First-principles data

Compound; Space group; Case; lab value; Functional; Result
lithium zinc thiophosphate; I-4, #82; at 3 GPa; -; PET-MAD-S 1.6+D3(BJ) (machine-learned potential); "average lattice thermal conductivity at 300 K 5.086 W/(m·K); κ_L (⊥ c, 300 K) 4.565 W/(m·K); lattice contribution to the c-axis thermal conductivity at 300 K 6.128 W/(m·K); κ_l,avg (300 K, no isotope scattering) 5.147 W/(m·K)"
β-cristobalite silica; I-42d, #122; +1% isotropic strain within the (001) plane; unstrained SiO2 (P3221): volume 12.56 Å³/atom (diffraction); PET-OMAD-S+D3(BJ) (machine-learned potential); volume per atom 15 Å³/atom